Simulation summary

We ran r²SCAN on CuAlBr4 in I-4 and found that its elastic stiffness coefficient c33 is 23.32 GPa, its elastic stiffness coefficient c44 is 12.56 GPa, its Poisson's ratio from the Hill-averaged bulk and shear moduli is 0.213, its longitudinal sound velocity v_l (polycrystalline) is 2.322 km s⁻¹, its polycrystalline transverse sound velocity is 1.401 km s⁻¹ and its Debye temperature (elastic) is 149.1 K.
We ran PBEsol on AlSb in F-43m (+1.6% biaxial strain in the (110) plane) (remark: without LO-TO splitting) and found that its highest phonon wavenumber at q = 0 (without LO–TO splitting) is 306 cm^-1. Experiment gives unstrained AlSb (F-43m) a highest zone-centre phonon of 319 cm⁻¹ (infrared reststrahlen reflectivity).
We ran PET-OMAD-S (machine-learned potential) on ScGaN2 in P2/m (-1.2% biaxial strain in the (100) plane) and found that its volume is 10.2 Å³ per atom.
When Ga4NAs2Sb in I-42m is calculated with DD-RSH-CAM+SOC, the calculated energy band gap is 0.88 eV.